When chalcopyrite lithium indium ditelluride (cell and ions relaxed in r2SCAN+rVV10) is calculated with G0W0 and the Wannier-Mott model, for the lowest exciton, which may be dark or indirect (remark: with the binding by the Wannier–Mott model), the theoretical optical bandgap (Eg^opt) is 2.69 eV. Experimentally, it has a band gap of 1.46 eV (chalcopyrite).

When cubic GaV4S8 is calculated with vdW-DF2, the spin moment of vanadium is 1.12 μB. Experimentally, GaV4S8 (R3m) has an ordered moment of 0.3 μB (for V, the larger of two sites' moments, at 1.5 K, by neutron diffraction, on a powder).

When Li2WO3(TeO3) (space group P2_1/c) is calculated with PBE+D3, the a-axis lattice constant is 5.370 Å, the b is 12.986 Å, the lattice constant c is 8.490 Å and the lattice angle β is 125.24 degrees.

We ran vdW-DF2 on rock-salt calcium monotelluride and found that its average volume per atom is 34.5 Å³ per atom. Experiment gives CaTe (Fm-3m) a volume of 31.93 Å³/atom (diffraction).

We ran optB86b-vdW on GdCd4O(BO3)3 (space group Cm) and found that its net magnetization is 0.39 μ_B/atom.

When orthorhombic copper metagermanate (structure optimized with r2SCAN+rVV10+U) is calculated with GGA-PBEsol (remark: on the structure from r²SCAN+U+rVV10, of the electrons alone, at long wavelengths), the n is 2.47 and the birefringence δ is 0.726.

We ran r²SCAN+D3 on bismuthyl iodate (space group Pca2_1) and found that its average volume per atom is 14.8 Å³ per atom. In experiments on it, the volume is 14.96 Å³/atom (296 K, diffraction).

We ran HSE06 with spin-orbit coupling on rock-salt lithium bromide (space group Fm-3m) (with r2SCAN cell and atomic positions) and found that its theoretical direct band gap is 6.02 eV. Experiment gives it a band gap of 7.6 eV (rock salt, mostly low-temperature values).

We ran r²SCAN+rVV10 on 2H-SnS2 (space group P-3m1) and found that its elastic modulus C33 is 28.3 GPa, its elastic modulus C44 is 9.1 GPa and its elastic modulus C66 is 49.8 GPa. Experimentally, it has a C33 of 39 GPa (2H (also labelled 1T), trigonal berndtite, single crystal, 295 K, rho*v_L^2 from time-domain Brillouin scattering velocity).

We ran PET-OMat (a learned potential that was trained on PBE), at its own relaxed structure and not DFT's on rock-salt strontium monosulfide (space group Fm-3m) and found that its E_f is -2.14 eV atom⁻¹. In experiments on SrS (Fm-3m), the formation enthalpy is -469 kJ/mol (293 K).

When K2Ca(CO3)2 (space group R-3m) is calculated with revTPSS, the bulk modulus B is 41 GPa. Experiment gives it a bulk modulus of 48.8 GPa (single crystal, 298 K, single-crystal synchrotron XRD in helium to 6 GPa).

When chlorargyrite (silver monochloride) (with r2SCAN cell and atomic positions) is calculated with LC-ωPBE, the theoretical direct band gap is 9.93 eV. As measured, it has a smallest direct gap of 5.1 eV (roughly, at an unstated temperature, from the absorption edge).